Al6SbAs5 (Cm) / r2SCAN+rVV10 (remark: doubtful: the gap is so narrow that the bands may be inverted) / orientationally averaged effective hole mass (harmonic average) 0.210 m₀
LiCd2InSe4 (I-42m) / N12 / electron effective mass m* 0.14 m₀
vacancy-ordered double perovskite Rb2SnCl6 (Fm-3m) / r2SCAN+SOC / average volume per atom 29.3 Å³ per atom [experiment: volume 28.94 Å³/atom (diffraction)]
SrAg2Zn2 (I4/mmm) / PET-MAD-S 1.6 (machine-learned potential) / average volume per atom 21.6 Å³ per atom
MnInAl (P4_2/mmc) / DFT-PBEsol (remark: not the ground state) / incompressibility 91 GPa
MgSc2Al (Fm-3m), lattice parameters set to MgY2Al values / DFT-PBEsol / N(E) within ~0.2 eV of EF 0.811 states/eV per atom / mean Fermi velocity ⟨vF⟩ 2.966 10⁵ m/s / direction-averaged ωp 3.035 eV / direction-averaged ρλ 18.14 10⁻¹⁶ Ω m²
RaCd2Bi2 (P-3m1) / DFT-r2SCAN / average volume per atom 36.2 Å³ per atom
MgLi2SiTe4 (I-42m) / mBJ / orientationally averaged effective hole mass (harmonic average) 1.128 m₀
Ag10InSn (C2/m), +3% biaxial strain parallel to (001) / DFT-HSE06 / calculated band gap 0.00 eV
Au3AlGa2Se6 (C2/m) / HSEsol (remark: doubtful: it includes the strain energy of another functional's geometry) / alloy formation enthalpy from the R-3m parent compounds AuAlSe2 and AuGaSe2 0.390 meV per atom
Sc6Pd3Li2Ag (Immm) / SevenNet-0 (machine-learned potential) / average volume per atom 19.0 Å³ per atom
CeCuGe (P63/mmc), +1.6% biaxial strain in the (0001) plane / DFT-HSE06 / average volume per atom 21.9 Å³ per atom [experiment: unstrained CeCuGe (P63/mmc): volume 21.28 Å³/atom (diffraction)]
Rb2Sc2F4Br3Cl (I4mm), -4.5% biaxial strain in the (001) plane, other dimensions held / DD-RSH-CAM / calculated smallest direct gap 7.820 eV
PtAu5 (Cmmm) / r2SCAN+SOC / average volume per atom 17.0 Å³ per atom
KAg3HfSe4 (P-43m) / PBEsol+SOC / electron effective mass m* 0.25 m₀
ordered MgSe0.4Te0.6 (I-4m2), under uniaxial strain of +1.6% in the [001] direction, other dimensions fixed / DFT-PBEsol / ε(0) 7.9